First-principles data

Formula; Symmetry; Case; Theory; Result; experiment
ScNiAs; P-62m; -; r2SCAN meta-GGA; formation energy -1.05 eV per atom; -
Ba2YBiO6; C2/m; -; r²SCANh; magnetic moment 0.00 μB per atom; -
Cs4PdPb4; P4_2/n, tetragonal; -; r2SCAN meta-GGA; "density 5.92 g/cm³; energy above competing phases 32 meV/atom; cohesive energy 2.36 eV/atom"; -
GeF4; I-43m; scheme: MBD-FI, parts: molecules; PBE+MBD-FI; "volume in PBE+MBD-FI 17.92 Å³ per atom; lattice energy in PBE+MBD-FI 31.3 kJ/mol"; volume = 16.50 Å³/atom (diffraction)
LiHfNS; R-3m, rhombohedral; -; r2SCAN meta-GGA; "shear modulus 57.5 GPa; Young's modulus 146 GPa"; -
V2Ru2C; P6_3/mmc, hexagonal; -; r2SCAN meta-GGA; bulk modulus 271 GPa; -
V4W3; I4/mmm, tetragonal; -; r2SCAN meta-GGA; magnetic moment 0.00 μB per atom; -
AgInSe2; Pna21; -; r²SCAN+rVV10; formation energy -0.50 eV per atom; AgInSe2 (I-42d): formation enthalpy = -0.6265 eV/atom
La2NiVO6; P6_3/mmc, hexagonal; -; r²SCAN+rVV10; "largest atomic moment 1.55 μB; magnetisation 0.28 T; lead of parallel spins over the best other order 1.5 meV per magnetic atom"; -
CoMnO3(OH); P2_1, monoclinic; -; r²SCAN+U; "density 5.38 g/cm³; energy above competing phases 40 meV/atom"; -
K2AuAlAs2; Pmma; -; r2SCAN meta-GGA; "density 4.53 g/cm³; energy above competing phases 119 meV/atom; cohesive energy 2.94 eV/atom; states at Fermi level 0.05 per eV per atom"; -
SrCrO2; Cmcm; -; r²SCAN+U; "density 4.85 g/cm³; energy above competing phases 71 meV/atom"; -
Ba2BN2H3; Cm; -; HSE06 hybrid DFT; calculated band gap 4.45 eV; -
RhSbSe; Pmn2_1, orthorhombic; -; HSE06 hybrid DFT; calculated band gap 0.13 eV; -
RbOH·2H2O; I4mm, tetragonal; -; r²SCAN+rVV10; formation energy -1.24 eV per atom; RbOH(H2O)2 (phase not stated): formation enthalpy = -251.73 kcal/mol (single crystal, 298 K)
La2TmMg; Fm-3m, cubic; -; DFT (PBE); "shear modulus 14 GPa; Young's modulus 36 GPa"; -